First-principles data

Within r²SCAN, Fe2IrZn (P4/mmm) is found to have a volume per atom of 13.0 A^3/atom. Within r²SCAN, Hf4VRu5 (P4/mmm) is found to have a volume per atom of 16.2 A^3/atom. CsLiAg2Br4 (I222) was studied in r2SCAN+rVV10, where its volume per atom equals 30.6 A^3/atom. CsFeCl3·2H2O (#54) was studied in r2SCAN+U, where its volume per atom equals 16.9 A^3/atom. As measured, it has a volume of 16.76 Å³/atom (diffraction). Sr2Pd4Al5 (#62) was studied in r²SCAN, where its volume per atom equals 19.7 A^3/atom. Within r²SCAN, RaS2O7 (#2) is found to have a volume per atom of 15.9 A^3/atom. Mg3FePd12 (#123) was studied in r²SCAN, where its volume per atom equals 15.0 A^3/atom. Li2PbThCl8 (P-1) was studied in r2SCAN+rVV10, where its volume per atom equals 27.7 A^3/atom. Within r²SCAN, Sc4Ir3Al (#123) is found to have a volume per atom of 17.1 A^3/atom. Within r²SCAN, LaMgCuAu (F-43m) is found to have a volume per atom of 21.8 A^3/atom. TaNb2Pd (#99) was studied in r²SCAN, where its volume per atom equals 17.2 A^3/atom. Within r2SCAN+rVV10, Y3CoBi (#11) is found to have a volume per atom of 25.9 A^3/atom. Within r²SCAN, La2CuAg (#31) is found to have a volume per atom of 26.8 A^3/atom. C4H10N4O6 (#14) was studied in r2SCAN+rVV10, where its volume per atom equals 8.4 A^3/atom. In experiments on C4H10N4O6 (P21/c), the volume is 8.86 Å³/atom (80 K, diffraction). Within r²SCAN, LaPd6Al12 (R-3m) is found to have a volume per atom of 17.0 A^3/atom. Li2Rh2GeO6 (#12) was studied in r²SCAN, where its volume per atom equals 10.1 A^3/atom.